crystal & space group & case & functional & result & experimental value \\
\hline
AlB & P-3m1, no. 164 & - & r2SCAN & enthalpy of formation -0.01 eV atom⁻¹ & - \\
NaBaScSi2O7 & P21/m, no. 11 & - & r2SCAN & magnetic moment 0.00 μ_B/atom & - \\
chalcopyrite copper aluminum sulfide & - & (110) surface & RPBE & RPBE-calculated hydrogen adsorption energy ΔE_H* 0.60 eV; energy of adsorption of CO (GGA-RPBE) -0.47 eV; E_ads(H) − E_ads(CO) (RPBE) 1.07 eV & - \\
CsCl-type ScAu & - & (211) surface & r2SCAN & surface energy σ 1.31 J m⁻² & - \\
ScNi3 & Pmmn, no. 59 & - & r2SCAN & volume per atom 12.8 Å³/atom & - \\
CuAlPo2 & I-42d & - & r²SCAN+rVV10 & density ρ 7.01 g/cm³; energy relative to competing phases 90 meV/atom; cohesive energy of the solid 3.29 eV atom⁻¹ & - \\
PtPb & P63/mmc, no. 194 & - & PBE & computed bandgap 0.00 eV & - \\
GdPt2In & P63/mmc, no. 194 & (0001) surface & RPBE & energy of adsorption of CH3 (GGA-RPBE) 0.59 eV; RPBE-calculated carbon adsorption energy ΔE_C* 3.23 eV; E_ads(C) − E_ads(CH3) (RPBE) 2.64 eV & - \\
SrRu2As2 & I4/mmm, no. 139 & (001) surface & PBE & electron work function 1.67 eV & - \\
SrIr2 & Fd-3m, no. 227 & (111) surface & r2SCAN & surface energy σ 1.27 J m⁻² & - \\
PbBiVO5 & C2/m, no. 12 & - & r2SCAN & magnetic moment 0.00 μ_B/atom & - \\
ordered Ga0.5Al0.5Te0.5Se0.5 & Fmmm, no. 69 & - & r²SCAN+D4 & magnetic moment 0.00 μ_B/atom & - \\
TaAlB4 & P6/mmm, no. 191 & - & r2SCAN & enthalpy of formation -0.38 eV atom⁻¹ & - \\
beta-zirconium nitride chloride & - & - & r²SCAN+D4 & volume per atom 17.5 Å³/atom & volume 17.29 Å³/atom (diffraction) \\
CsNaCO3 & C2221, no. 20 & - & r2SCAN & density ρ 3.46 g/cm³; energy relative to competing phases 50 meV/atom; cohesive energy of the solid 4.81 eV atom⁻¹ & - \\
MgCu2-type SrAl2 & - & - & PBE & volume per atom 23.7 Å³/atom & - \\